{"formula": "tetragonal CaCdIn₄Sn₂", "sg": "P4/mmm", "xc": "r2SCAN meta-GGA", "cell volume per atom [A^3/atom]": 26.2}
{"formula": "Th2Cu", "sg": "I4/mcm", "experiment": "volume 26.00 Å³/atom (diffraction)", "xc": "DFT (PBE)", "cell volume per atom [A^3/atom]": 25.6}